Simulation summary

formula & space group & case & theory & remark & result & measured \\
\hline
HfTaSi & P4/nmm & - & PET-OMat-S (machine-learned potential) & - & lowest zone-center optical phonon frequency (negative if imaginary) 95.77 1/cm & - \\
Ta$_3$Mo & Immm & - & SevenNet-0 (machine-learned potential) & - & cell volume per atom 17.6 Å³ per atom & - \\
CaLaCuGa & F$\bar{4}$3m & - & vdW-DF-C09 & - & cell volume per atom 23.4 Å³ per atom & - \\
plattnerite (plumbic oxide) & - & -2.4% biaxial strain in the (100) plane & vdW-DF3-opt1 & without LO-TO splitting & ω$_{max}$(Γ) 606 1/cm & unstrained PbO2 (P42/mnm): highest zone-centre phonon = 653 cm⁻¹ (Raman) \\
Zr$_2$TiNbGe$_2$ & P$\bar{4}$m2 & - & HSE06 & - & N(E) within ~0.2 eV of E$_F$ 0.414 states/eV per atom & - \\
K$_4$Cu$_4$Se$_3$S & Imm2 & - & HSE06 & - & avg. distance from S to its 3 NNs 2.329 angstrom & - \\
Na$_2$In$_3$Br$_2$Cl$_3$ & Cm & - & r2SCAN & - & highest Γ-point phonon frequency of the simulation cell 206.1 1/cm; energy of mixing ΔE$_{mix}$ (reference states: Na$_2$In$_3$Br$_5$ and Na$_2$In$_3$Cl$_5$, both in space group C2/m) 0.845 meV per atom & - \\
Na$_2$MnI$_5$Br & I4mm & - & HSE06 & - & calculated energy gap 0.00 eV & - \\
elemental silicon (Si) & P2$_1$/m & at 8 GPa & PBEsol & - & cell volume per atom 19.0 Å³ per atom & Si (Fd-3m) at ambient pressure: volume = 20.02 Å³/atom (298 K, diffraction) \\
Ta$_3$GeC & Cmcm & - & PET-OMAD-S (machine-learned potential) & without LO-TO splitting & ω$_{max}$(Γ) 742 1/cm & - \\
Sr$_3$ZnCuO$_5$ & Imm2 & - & vdW-DF2 & - & cell volume per atom 15.4 Å³ per atom & - \\
ThOHBr & R$\bar{3}$m & - & r2SCAN+D3(BJ) & - & conduction-band effective mass 2.80 mₑ & - \\
Ba2La2O2Se3 & C2/m & - & SevenNet-0 (machine-learned potential) & - & Debye temperature from elastic constants 191.7 K & - \\
WCu$_3$ & P6$_3$/mmc & - & r2SCAN+SOC & - & cell volume per atom 12.6 Å³ per atom & - \\
RuCd$_2$ & I4/mcm & on the lattice of RuSn2 & HSE06 & - & N(E) within ~0.4 eV of E$_F$ 0.496 states/eV per atom; highest Γ-point phonon frequency of the simulation cell 247.2 1/cm & - \\
HfNi6Sn & P-6m2 & - & AM05 & - & E$_f$ -0.33 eV atom⁻¹ & - \\
columbium (Nb) & - & +1% biaxial strain in the (001) plane & PBEsol+DMFT & - & highest long-lived on-site d-electron moment in the paramagnetic (PM) phase 0.160 μB; highest instantaneous on-site magnetic moment of the d electrons 1.745 μB; quasiparticle mass renormalisation 1.127 & - \\
CaHP & Pnma & - & r2SCAN & without LO-TO splitting & ω$_{max}$(Γ) 2250 1/cm & - \\
MoAu$_4$ & R$\bar{3}$m & - & r2SCAN & - & N(E) within ~0.2 eV of E$_F$ 0.538 states/eV per atom & - \\
sinoite (disilicon dinitride oxide) & - & -1% uniaxial strain along [001] & PBEsol & - & cell volume per atom 11.9 Å³ per atom & unstrained Si2N2O (Cmc21): volume = 11.81 Å³/atom (diffraction) \\
K4InI3Br2 & C2/m & - & SevenNet-l3i5+D3(BJ) (machine-learned potential) & - & cell volume per atom 39.7 Å³ per atom & - \\
Hf$_3$W$_2$ & R$\bar{3}$m & - & r2SCAN & - & E$_f$ 0.05 eV atom⁻¹ & - \\
Tl$_2$LiIrCl$_6$ & I4/m & - & HSE12s & - & bulk modulus B$_0$ 26 GPa & - \\
CoRh3Fe2Ga2 & Fmmm & - & r2SCAN & - & E$_f$ -0.43 eV atom⁻¹ & - \\
Y3TaSe7 & Cmcm & - & r2SCAN & doubtful & hole eff. mass (directional harmonic avg.) 0.710 mₑ & - \\
barium triselenide (BaSe$_3$) & P4/mbm & - & optB86b-vdW & doubtful & conduction-band effective mass 0.23 mₑ & - \\
CaCdGe & P4/nmm & - & HSE06 & - & bulk modulus B$_0$ 51 GPa & - \\
ordered Mn$_2$Ga$_{0.5}$Al$_{0.5}$ & Cmmm & - & r2SCAN & - & lattice parameter a 3.928 angstrom; lattice constant b 8.812 angstrom; c lattice constant 3.928 angstrom; calculated density 7.730 g cm⁻³; avg. NN distance r$_{NN}$ 2.398 angstrom; shortest bond length from Ga to its first coordination sphere 2.510 angstrom & - \\
PbCdSTe & R3m & - & BEEF-vdW & - & conduction-band effective mass 0.16 mₑ & - \\
Cu$_2$InGaSe$_3$S & Cm & - & LDA & doubtful: it includes the strain energy of another functional's geometry & energy of mixing ΔE$_{mix}$ (reference states: Cu$_2$InGaS$_4$ and Cu$_2$InGaSe$_4$, both in space group I$\bar{4}$2m) 1.462 meV per atom & - \\
Sc$_2$NiAl & Pmm2 & - & PET-OMat-S (machine-learned potential) & - & lowest zone-center optical phonon frequency (negative if imaginary) 52.58 1/cm & - \\
anhydrous magnesium sulfate (MgSO$_4$) & I$\bar{4}$ & +0.5% uniaxial strain along [001] & LDA & - & calculated energy gap 5.49 eV & - \\